{"compound": "AgScSe2", "space_group": "R-3m", "method": "DFT-r2SCAN", "formation energy from the elements [eV/atom]": -1.2}
{"compound": "Ca2NiCoO6", "space_group": "P2_1/c", "method": "DFT-r2SCAN", "density [g/cm3]": 4.86, "cohesive energy [eV/atom]": 4.95}
{"compound": "BaSr3O4", "space_group": "Pm-3m", "method": "G₀W₀@r2SCAN", "theoretical smallest vertical QP gap minus fundamental QP gap (G₀W₀ without e–h interaction) [eV]": 0.00}
{"compound": "Cs6PdPt2", "space_group": "Immm", "method": "DFT-PBE", "atomic volume [Å³/atom]": 48}
{"compound": "RbKAgF6", "space_group": "Cm", "method": "constrained RPA (on PBEsol's bands without spin)", "partially screened Coulomb interaction U of the frontier d bands (cRPA) [eV]": 4.3, "constrained-RPA Hund's rule coupling in the frontier d manifold [eV]": 0.40, "cRPA U/W ratio of the frontier d bands": 6.31, "energy cost of moving an electron between two ions divided by the hopping broadening of its orbitals": 8.74}
{"compound": "MnGeIrO6", "space_group": "P-421m", "method": "DFT-r2SCAN", "maximal altermagnetic spin-splitting energy [eV]": 0.36, "average altermagnetic spin splitting [eV]": 0.073, "energy by which the lowest altermagnetic ordering is favored over its best non-AM competitor [meV per magnetic atom]": 14.0}
{"compound": "Rb2PoF6", "space_group": "Fm-3m", "method": "PBE0", "magnetic moment [μB per atom]": 0.0}
{"compound": "IrTe6I3", "space_group": "R-3c", "method": "r2SCAN+D4", "atomic volume [Å³/atom]": 35}
{"compound": "ZnPdF6", "space_group": "R-3", "method": "r2SCAN+rVV10", "formation energy from the elements [eV/atom]": -1.9}
{"compound": "Lu2Pd4ZnSn", "space_group": "I41/amd", "method": "DFT-PBE", "compression modulus [GPa]": 112}
{"compound": "O3-KCrS2", "method": "DFT-PBE", "largest atomic magnetic moment [μB]": 2.77, "magnetization [T]": 0.42, "min(E_non-FM) − EFM [meV per magnetic atom]": 0.0, "observed": "ordered moment = 3.04 μB (powder, for Cr, neutron diffraction)"}
{"compound": "Rb2MgNiCl6", "space_group": "P-3m1", "method": "r2SCAN+rVV10", "atomic volume [Å³/atom]": 24}